Computed values

1. CrHf3N7Nb3 in Cm, No. 8, (010) biaxial strain, ε = -1.5%: LDA volume 10.3 Å³ per atom
2. Al2BiO6Sc in I-42m, No. 121, pressure: 4 GPa: LDA volume 9.6 Å³ per atom
3. Ba2SnTiO6 in Fm-3m: PBE+U volume 13.9 Å³ per atom
4. BiNaSSe in I4_1md, No. 109, (110) biaxial strain, ε = -1%: PBEsol volume 24.1 Å³ per atom
5. ordered W0.5Mo0.5S2 in P-6m2, No. 187: PBE+D3(BJ) volume 17.3 Å³ per atom
6. O6ReSe in P6/mmm, No. 191, pressure: 3 GPa: SevenNet-l3i5 (machine-learned potential) volume 13.8 Å³ per atom
7. beta-InSe in P63/mmc, at 0.5 GPa: MACE-MPA-0+D3(BJ) (machine-learned potential) volume 29.9 Å³ per atom
8. Bi3SeTe2 in P3m1, No. 156, (0001) biaxial strain, ε = +1%: PET-OMat-S+D3(BJ) (machine-learned potential) volume 32.5 Å³ per atom
9. Sn3S5Se in Cm: PBE+D3(BJ) volume 23.1 Å³ per atom
10. NRuW in P4/nmm, No. 129, +1.2% [100] uniaxial strain: PBEsol volume 11.4 Å³ per atom
11. Au4Cr in I4/m, No. 87, FM spin arrangement: PBE volume 17.4 Å³ per atom
12. Li2MoO6Ti in R3, No. 146: PET-OMAD-S+D3(BJ) (machine-learned potential) volume 9.7 Å³ per atom
13. MoSSe in P-3m1, No. 164, (0001) biaxial strain, ε = -3%: MACE-MPA-0+D3(BJ) (machine-learned potential) volume 18.2 Å³ per atom
14. CuAl2O4 in Fd-3m: r2SCAN+D3(BJ) volume 9.3 Å³ per atom; vs measured: volume = 9.40 Å³/atom (diffraction)
15. CoNiRuSi6 in P3m1, No. 156, +1% [1-100] uniaxial strain: SevenNet-l3i5 (machine-learned potential) volume 13.7 Å³ per atom
16. Li3Pb in Fm-3m, No. 225: PW91 volume 18.8 Å³ per atom; vs measured: volume = 18.69 Å³/atom (diffraction)